V-Co-Cu compound V₂Co₃Cu₃ (space group C2/m) / PET-OMat-S (machine-learned potential) / formation energy 0.01 eV/atom
indium aluminum nitride (InAlN₂) (space group R3m), at 3 GPa / revPBE / computed band gap 0.78 eV; vs measured: Al0.5In0.5N (alloy, wurtzite, P63mc): optical gap = 2.56 eV (film, sputtered on sapphire, degenerate n-type 10^20-10^21 cm-3, Burstein-Moss shifted)
tantalum tungsten carbide (Ta₂WC₃) (space group C2/m), at 15 GPa / GGA-PBEsol / lattice constant a 13.40 Å / lattice constant b 3.080 Å / lattice constant c 6.142 Å / density 15.65 g/cm³ / mean distance to the nearest neighbour 2.167 Å / shortest distance from W to its first shell of neighbours 2.163 Å
Al₅PAs₄ (space group R3m) / PBE0 / computed band gap 2.77 eV
h-tungstia (space group P6/mmm) / HSE06 / computed smallest direct gap 2.473 eV; vs measured: WO3 (P21/c): smallest direct gap = 3.5 eV (direct optical gap, photoelectrochemical)
Pt₂Ir₂GeSi₃ (space group Pm), on the lattice of Pt2Ni2GeSi3 / GGA-PBEsol / density of states within about 0.2 eV of the Fermi level 0.148 states/eV per atom
cubic perovskite caesium magnesium fluoride, on the lattice of RbMgF3 / GGA-PBE / static dielectric constant 6.3
CuAu-type NaBi / SevenNet-0 (machine-learned potential) / shear modulus (Hill average) 7.73 GPa / Young's modulus (Hill average) 20.83 GPa / elastic constant C11 54.64 GPa / elastic constant C12 13.92 GPa / elastic constant C13 9.66 GPa / elastic constant C33 34.49 GPa
Ti-Ru-Ir-Al compound Ti₂Ru₄IrAl₃ (space group P4mm), -0.8% biaxial strain in the (001) plane / SevenNet-0 (machine-learned potential) / energy relative to the unstrained cell 1.321 meV/atom / mean in-plane stress, positive in tension -1.921 GPa
spinel ZnFe2O4 (space group Fd-3m), spins ferromagnetic / GGA-PBEsol / volume 10.3 Å³/atom; vs measured: ZnFe2O4 (Fd-3m): volume = 10.74 Å³/atom (diffraction)
Hf₂TeSeS₂, two-dimensional crystal, +1.5% biaxial strain in its plane / PET-MAD-S 1.6+D3(BJ) (machine-learned potential) / energy relative to the unstrained cell 4.194 meV/atom / mean in-plane stress, positive in tension 1.069 N/m
yttrium scandium indium nitride (Y₂ScInN₄) (space group I4̄m2) / HSE06 / computed smallest direct gap 1.878 eV
Eu-Co-Sn compound Eu₃Co₆Sn₅ (space group Immm) / PBE+U / formation energy -0.22 eV/atom
dimagnesium plumbide (Mg₂Pb) (space group P3̄m1) / LAK / volume 26.5 Å³/atom; vs measured: Mg2Pb (Fm-3m): volume = 26.38 Å³/atom (293 K, diffraction)
orthorhombic barium diiodide, +1.5% uniaxial strain along [100] / GGA-PBE / lowest optical phonon at the zone centre (negative if imaginary) 15.95 cm⁻¹ / mean electronic relative permittivity 4.203
rubidium sodium lithium oxide (RbNaLi₂O₂) (space group Pmn2₁), +2.4% uniaxial strain along [001] / PBE+D4 / mean electron effective mass 0.46 m_e